First-principles data

When Nb2W9 (C2/m, no. 12) is calculated with GGA-PBEsol, the average volume per atom is 16.0 Å³ per atom. When Sn2InLu (P4/nmm, no. 129) is calculated with GGA-PBEsol, the average volume per atom is 23.9 Å³ per atom. When cubic zirconium oxide (Fm-3m, no. 225) is calculated with N12, the average volume per atom is 10.7 Å³ per atom. Measurements on ZrO2 (Fm-3m) find a volume of 11.34 Å³/atom (diffraction). We ran GGA-PBEsol on Ga4Fe3Ru (P4/mmm, no. 123) and found that its average volume per atom is 12.1 Å³ per atom.